PBEsol run on B2Al3P5 [R3m] finished: ΔE_f = -0.24 eV atom⁻¹
LDA run on VWS4 [C2/m] (remark: doubtful: it includes the strain energy of another functional's geometry) finished: ΔE_f = -1.18 eV atom⁻¹
HSE06 run on CsInSe2 [C2/c] (remark: doubtful: it includes the strain energy of another functional's geometry) finished: ΔE_f = -1.05 eV atom⁻¹
r2SCAN run on MnCoPd2Cu8 [I4mm] finished: ΔE_f = -0.04 eV atom⁻¹
rev-vdW-DF2 run on CuPbOS [P4/nmm] finished: ΔE_f = -0.49 eV atom⁻¹
BEEF-vdW run on Pt7Ge4 [Imm2] (remark: doubtful: it includes the strain energy of another functional's geometry) finished: ΔE_f = -0.23 eV atom⁻¹
vdW-DF3-opt2 run on YSn2 [Cmcm] finished: ΔE_f = -0.67 eV atom⁻¹; vs lab value: formation enthalpy -0.672 eV per atom (give or take 0.043, at room temperature, by calorimetry)
SevenNet-0 (machine-learned potential) run on YMn3In9 [C2/m] finished: ΔE_f = 0.00 eV atom⁻¹
r2SCAN run on HfTi2VN4 [Cm] finished: ΔE_f = -1.74 eV atom⁻¹
mBEEF run on CuZrF6 [P-3] (remark: doubtful: it includes the strain energy of another functional's geometry) finished: ΔE_f = -3.05 eV atom⁻¹
PBEsol run on Ba2MnGa2O6 [R-3m] finished: ΔE_f = -2.09 eV atom⁻¹
vdW-DF2 run on BeSnPAs [Cc] finished: ΔE_f = -0.22 eV atom⁻¹
PBEsol run on ordered IrAl0.5In0.5O4 [P-1] finished: ΔE_f = -1.43 eV atom⁻¹
HSE06+D3(BJ) run on BiTaTe4 [C2/m] (remark: doubtful: it includes the strain energy of another functional's geometry) finished: ΔE_f = -0.18 eV atom⁻¹
BEEF-vdW run on Fe4Pt3Ag2 [C2/m] (remark: doubtful: it includes the strain energy of another functional's geometry) finished: ΔE_f = 0.08 eV atom⁻¹
optPBE-vdW run on Co2Cu2Ni [P-1], P-1 configuration, 61% heteroatomic pairs (remark: doubtful: it includes the strain energy of another functional's geometry) finished: ΔE_f = 0.12 eV atom⁻¹